hafnium titanium chromium nitride (HfTiCr<sub>2</sub>N<sub>4</sub>) (P2/m), on the lattice of HfTiV2N4
functional: optB88-vdW
mean density of states in a window of roughly ±0.2 eV centred on E<sub>F</sub>: 0.273 states/eV per atom
spin polarization around the Fermi energy: -57.78 %
maximum site-projected spin moment: 2.388 μ_B

TaSi2CGe2 (P3m1)
functional: r²SCAN
mean density of states in a window of roughly ±0.2 eV centred on E<sub>F</sub>: 0.306 states/eV per atom

copper gallium oxide (CuGaO<sub>2</sub>) (I4mm), at 8 GPa
functional: rVV10+SOC
mean density of states in a window of roughly ±0.2 eV centred on E<sub>F</sub>: 0.332 states/eV per atom
mean Fermi speed: 4.861 10⁵ m/s

intermetallic TiNiCuAl (P4mm)
functional: LDA
mean density of states in a window of roughly ±0.2 eV centred on E<sub>F</sub>: 0.926 states/eV per atom
mean Fermi speed: 3.298 10⁵ m/s
maximum site-projected spin moment: 0.000 μ_B

neodymium orthoferrite (NdFeO<sub>3</sub>) (Pm-3m), at 20 GPa
functional: PBE
remark: not the ground state; doubtful
mean density of states in a window of roughly ±0.2 eV centred on E<sub>F</sub>: 1.533 states/eV per atom
spin polarization around the Fermi energy: 89.66 %
maximum site-projected spin moment: 3.091 μ_B
measured: NdFeO3 (orthorhombic perovskite, Pnma) at ambient pressure: ordered moment 4.57 μB (powder, for Fe, neutron diffraction)

RbCd4As3 (R-3m)
functional: PBE
remark: doubtful
mean density of states in a window of roughly ±0.2 eV centred on E<sub>F</sub>: 0.034 states/eV per atom

ReSeTe, atomically thin sheet
functional: PW91
mean density of states in a window of roughly ±0.2 eV centred on E<sub>F</sub>: 0.812 states/eV per atom

ordered Cs<sub>0.75</sub>Rb<sub>0.25</sub> (Fm-3m), +1% biaxial strain in the (111) plane
functional: PW91
mean density of states in a window of roughly ±0.2 eV centred on E<sub>F</sub>: 0.740 states/eV per atom
mean Fermi speed: 5.846 10⁵ m/s

rock-salt ZrN (Fm-3m)
functional: PBEsol
mean density of states in a window of roughly ±0.2 eV centred on E<sub>F</sub>: 0.324 states/eV per atom
mean Fermi speed: 10.42 10⁵ m/s
Hill-averaged shear modulus G<sub>H</sub>: 157.8 GPa
E<sub>Hill</sub>: 396.3 GPa
elastic stiffness c11: 584.0 GPa
elastic stiffness c12: 114.1 GPa
measured: shear modulus 153 GPa (rock salt, average shear modulus), Young's modulus 510 GPa (fcc), C11 471 GPa (295 K, neutron scattering), C12 88 GPa (295 K, neutron scattering)

intermetallic Fe<sub>2</sub>PtNi (P2/m), -0.75% biaxial strain in the (001) plane
functional: RPBE
mean density of states in a window of roughly ±0.2 eV centred on E<sub>F</sub>: 0.854 states/eV per atom
mean Fermi speed: 3.210 10⁵ m/s
spin polarization around the Fermi energy: -60.65 %
maximum site-projected spin moment: 2.860 μ_B

TiMo (R-3m)
functional: PBE
mean density of states in a window of roughly ±0.2 eV centred on E<sub>F</sub>: 1.234 states/eV per atom
mean Fermi speed: 4.190 10⁵ m/s

CoGePdSi (Pm)
functional: PBE
mean density of states in a window of roughly ±0.2 eV centred on E<sub>F</sub>: 0.367 states/eV per atom